Within r2SCAN, neutral Pd on the Si site (Pd_{Si}) in Mg₂Pd₃Si (space group R3̄m) (24-atom host supercell) is found to have an average outward breathing displacement of the defect's nearest neighbours of 0.149 Å and a maximum host-atom displacement Δr_max of 0.199 Å.

A Te-for-Se substitution (Te_{Se}) (3-fold site) in Chevrel-phase SrMo₆Se₈ (1/16 substitution) was studied in optB88-vdW, where its density of states N(E) averaged over approximately EF ± 0.4 eV equals 0.385 states/eV per atom.

Within HSE06, the (11-20) surface of Co3AgCu2 (space group P3m1) (6.4 Å film) (remark: doubtful: it includes the strain energy of another functional's geometry) is found to have a specific surface energy of 1.1 J/m2.

A neutral Ni vacancy (V_{Ni}) (next to 1 Cu and 11 Ni) in Ni₈Cu (space group I4/mmm) (27-atom host supercell) was studied in r2SCAN, where its density of states N(E) averaged over approximately EF ± 0.4 eV equals 1.123 states/eV per atom, its degree of spin polarisation around EF equals -73.21 %, its net spin magnetization integrated over the cell equals 16.77 μ_B and its highest spin magnetic moment among all atomic sites equals 0.816 μ_B.

Within r2SCAN, Cu₂GeSSe₂ (space group Imm2) is found to have a density of states N(E) averaged over approximately EF ± 0.2 eV of 0.159 states/eV per atom.

The (100) face of Pd₄Au₂Cu₅ (space group C2/m) (film thickness 12.8 Å) was studied in r2SCAN, where its mean nearest-neighbour (NN) spacing equals 2.588 Å, its film thickness (nucleus to nucleus) equals 11.80 Å and its closest atom–atom distance equals 2.444 Å.

Within HISS, the (100) face of NiAgCu₂ (space group I4/mmm) (film thickness 3.7 Å) is found to have a computed electronic band gap of 0.0 eV.

Ni₉Pb₂Ge (space group P3̄m1) was studied in PBEsol, where its transverse wave speed cT in a polycrystalline solid equals 2.540 km/s and its ΘD (elastic) equals 365.4 K.

Ti substituting for Cr in beta-Cr2N (space group P-31m) (1 in 18) was studied in HISS+SOC, where its density of states N(E) averaged over approximately EF ± 0.4 eV equals 0.278 states/eV per atom.

Na₂ThF₆ (space group P321) was studied in r2SCAN+SOC, where its computed electronic band gap equals 7.3 eV.

Within WC, a C-for-O substitution (C_{O}) (6-fold site) in BZO (space group I4/mcm) (x_C = 4.17%) (remark: doubtful) is found to have a computed largest gap near EF of 0.829 eV. In experiments on undoped BaZrO3 (cubic perovskite, Pm-3m), the band gap is 4.76 eV (UV-visible transmittance).

A (001) film of Sc₂TaNbGe₂ (~15 Å thick, outermost Sc replaced by Hf) was studied in HSE06, where its density of states N(E) averaged over approximately EF ± 0.2 eV equals 0.749 states/eV per atom.